Simulation summary

HoRbO2 (R-3m) / HSE06 (remark: 4f levels left out) / computed smallest direct band-gap energy Eg,dir 5.30 eV
Co2Si (Pnma), Cl interstitial / r²SCAN (remark: with the framework broken) / Eb of one added Cl atom -5.63 eV
CrGe15Te8Se8 (P1) / r2SCANh / calculated density 5.64 g/cm³ / E_hull (compound itself excluded from the hull) 108 meV per atom
alpha-Ga4GeO8 / r2SCAN+rVV10 / average volume per atom 10.8 A^3/atom; vs experiment: volume = 10.84 Å³/atom (diffraction)
Al3Pu2Ge (R-3m) / r²SCAN / calculated density 8.99 g/cm³ / E_hull (compound itself excluded from the hull) -8 meV per atom / atomisation energy per atom 4.04 eV atom⁻¹ / density of states at the Fermi level 0.77 per eV per atom
Ba2V3O9 (Cc), (010) surface / r2SCAN+U / H adsorption energy at an anion site -0.62 eV
HfNbB4 (Immm) / r2SCAN+rVV10 / calculated density 9.17 g/cm³ / E_hull (compound itself excluded from the hull) -4 meV per atom / atomisation energy per atom 7.38 eV atom⁻¹ / density of states at the Fermi level 0.23 per eV per atom
Ba2Si5N8 (Pmn2_1), gap: HSE06, wavelength: 589, thickness: 500 / r²SCAN / computed Kane energy at the minimum direct band gap 0.03 eV
Cr2Ti (Fd-3m) / GGA-PBEsol / net spin moment 0.00 μ_B/atom
W8ScLu7O32 (C2) / r2SCAN+U (remark: the magnetic order is undecided) / net spin moment 0.00 μ_B/atom
Ta4C3N (Pm-3m) / r²SCAN / average volume per atom 11.0 A^3/atom
Hf5RbTe8 (C2/m) / r²SCAN / average volume per atom 29.8 A^3/atom
Ti3Mn2O8 (C2/m) / HSE06 (on a learned potential's structures, which DFT didn't relax again where its forces were small, with any size correction from that potential's own relaxations, and in HSE06's lattice) (remark: here with no correction for the supercell's size) / Em (Cu_i, lowest-barrier path, HSE06) 0.31 eV
Ti5GeSb2 (I4/mcm) / r²SCAN / calculated density 6.57 g/cm³ / E_hull (compound itself excluded from the hull) -23 meV per atom / atomisation energy per atom 4.71 eV atom⁻¹ / density of states at the Fermi level 0.80 per eV per atom
NbTeSe (P2_1/m) / r2SCAN+rVV10 / elastic shear modulus 22 GPa / Young modulus 55 GPa
Ca2GaPN4 (Pmn21) / r²SCAN / net spin moment 0.00 μ_B/atom
CrPdLi4O6 (C2) / r2SCAN+rVV10 (remark: the magnetic order is undecided) / net spin moment 0.17 μ_B/atom
Ru3WSi2(103) slab (P4/mmm) / r²SCAN / E_surf 2.31 J/m^2
Ba4RbSb3O(112) slab (I4/mcm) / r2SCAN+rVV10 / E_surf 0.50 J/m^2
Heusler InAg2Sc / r²SCAN / net spin moment 0.00 μ_B/atom
Sn13Co2(20-1) slab (P-1), no spin / r²SCAN / WF 4.25 eV
VCo47Ga16 (Fmm2) / r²SCAN / ΔEf -0.02 eV atom⁻¹
Pd2Si (I4/mmm) / r²SCAN / elastic shear modulus 45 GPa / Young modulus 124 GPa
CuBiSb14Te24 (Cm) / r2SCAN+rVV10 / net spin moment 0.00 μ_B/atom